As measured, unstrained Ta2O5 (Amm2) has a band gap of 4.0 eV (powder, diffuse reflectance). At the HSE06@PBE level, B-Ta2O5 (C2/c) (+2.4% biaxial strain in the (001) plane, other dimensions held) shows a theoretical smallest direct gap of 4.958 eV.
According to MACE-MPA-0+D3(BJ) (machine-learned potential), ordered Hf0.6Zr0.4S0.6Se1.4 (P3m1, no. 156) has a GH of 24.22 GPa, an aggregate Young's modulus Y (VRH) of 58.13 GPa, a c11 of 120.9 GPa, a c12 of 18.03 GPa, a c13 of 5.57 GPa and a c33 of 37.84 GPa.
According to SevenNet-0 (machine-learned potential), CaCdCo4O8 (F-43m, no. 216) (+2% biaxial strain in the (001) plane, other dimensions held) has a strain energy per atom of 1.213 meV atom⁻¹ and an avg. in-plane stress (+ = tension) of 0.061 GPa.
At the DFT-PBE level, MgZn2-type ZrRe2 shows a V/N of 17.5 Å³ per atom.
According to SevenNet-0 (machine-learned potential), Ti4V2CN (P-3m1) has an enthalpy of formation of -0.61 eV atom⁻¹.
At the optB88-vdW level, VMoN2 (P-6m2) shows a V/N of 9.4 Å³ per atom.
According to DFT-PBEsol, a nanosheet of ordered AlTe0.25Se0.25S0.5 has a direction-averaged hole mass mh (harmonic mean) of 0.224 mₑ.
According to HSE06@PBE, a nanosheet of MoSe2 (+0.5% biaxial strain in its plane) has a theoretical bandgap of 1.87 eV.
According to DFT-PBE, H2YGaO4 (Pm, no. 6) (-3% biaxial strain in the (001) plane) has a maximum first-shell bond length around hydrogen of 1.026 Å and a relative change in the (001) interplanar spacing of 2.623 %.
According to DFT-PBEsol, Cd2ZnSeTe2 (P3m1, no. 156) has a V/N of 30.1 Å³ per atom.
At the rev-vdW-DF2 level, MoSeTe (P3m1) shows an energy difference ΔE with respect to the P-6m2 arrangement having 0% dissimilar-atom pairs of -2.506 meV atom⁻¹.
According to r2SCAN+D3(BJ)-ATM, ordered Hf0.5Ti0.5S2 (P-3m1, no. 164) has a GH of 27.37 GPa, an aggregate Young's modulus Y (VRH) of 66.34 GPa, a c11 of 151.6 GPa, a c12 of 29.32 GPa and a c13 of 7.84 GPa.
Experimentally, PbTiO3 (tetragonal perovskite, P4mm) at ambient pressure has a highest zone-centre phonon of 626.8 cm⁻¹ (ceramic, 300 K, unpolarised Raman). According to DFT-PBEsol, cubic PbTiO3 (Pm-3m, no. 221) (at 4 GPa) (remark: without LO-TO splitting) has a highest Γ-point phonon frequency of 520 cm^-1.
At the DFT (LDA) level, MnHfF6 (Fm-3m) shows a largest local spin magnetic moment μ_spin of 4.619 Bohr magnetons.
At the DFT (LDA) level, CsCl-type RhIn (Pm-3m, no. 221) shows a D(E) averaged from about 0.2 eV below to about 0.2 eV above EF of 0.545 states/eV per atom and a Fermi-surface average of vF of 3.899 10⁵ m/s.
At the vdW-DF2 level, FeO2 (Fd-3m, no. 227) shows a magnetic moment of 0.67 Bohr magnetons per atom.
Experiment gives MnO2 (P42/mnm) an ordered moment of 2.34 μB (for Mn). According to r2SCAN+rVV10, beta-MnO2 has a largest local spin magnetic moment μ_spin of 2.692 Bohr magnetons.
According to DFT-PBEsol, InAlO3 (R32, no. 155) (+1% biaxial strain in the (0001) plane) has a strain energy per atom of 2.714 meV atom⁻¹ and an avg. in-plane stress (+ = tension) of 4.205 GPa.
At the DFT-r2SCAN level, Ir2PtNi (Pmmm, no. 47) shows a mass density of 19.33 g/cc, a nearest-neighbor distance averaged over all atoms of 2.623 Å, a unit-cell parameter a of 2.719 Å, a b lattice parameter of 3.723 Å, a c lattice constant of 5.415 Å and an average nearest-neighbor distance at the 12-coordinate Ir site of 2.687 Å.
At the AM05 level, Ga3Zn (Pm-3m, no. 221) shows a theoretical bandgap of 0.00 eV.
According to DFT-r2SCAN, Ru2CoSn (Fm-3m) (remark: doubtful) has a GH of 75.78 GPa, an aggregate Young's modulus Y (VRH) of 202.9 GPa, a c11 of 284.6 GPa, a c12 of 172.3 GPa, a c44 of 92.66 GPa and a ν_VRH of 0.339.
According to DFT (LDA), In5GaN6 (P3m1) has a V/N of 14.6 Å³ per atom.
According to SevenNet-0 (machine-learned potential), MoZrTiN3 (P3m1, no. 156) has an enthalpy of formation of -1.20 eV atom⁻¹.
At the SevenNet-0 (machine-learned potential) level, TaWMoP3 (R3, no. 146) shows a c44 of 97.81 GPa, a ν_VRH of 0.364, a longitudinal sound velocity vl (polycrystalline) of 5.435 km/s, a polycrystalline transverse sound velocity of 2.515 km/s and a Debye temperature from elastic wave velocities of 342.4 K.